[DFT (r2SCAN)] NiNb2O6 (nickel niobate) (Cmmm) (remark: not the ground state): calculated bandgap = 1.17 eV [expt.: NiNb2O6 (columbite-type orthorhombic, Pbcn): band gap = 2.2 eV]
[hybrid DFT (HSE06)] Zn3WN4 (I-42m): calculated bandgap = 3.32 eV [expt.: Zn3WN4 (Pmn21): band gap = 4.0 eV (powder, diffuse reflectance)]